- Ag2ZnSiSeS3(110) (space group Cm): band alignment (HSE06, as a correction to r2SCAN+rVV10) (remark: from the mean of two faces 0.6 eV apart; about 0.7 eV more on a face of like energy) margin for making oxygen at pH 7 by HSE06 0.84 eV
- La3MnGaS7 (space group P63): r2SCAN bulk modulus 60 GPa
- Sr2ZnTeO6 (space group P21/c): HSE06 calculated band gap 3.6 eV; vs experiment: Sr2ZnTeO6 (C2/m): band gap = 4.14 eV (powder, 298 K, diffuse reflectance)
- SrCa2Mg (space group P4mm): r2SCAN mean energy of a set of vacancies 1.03 eV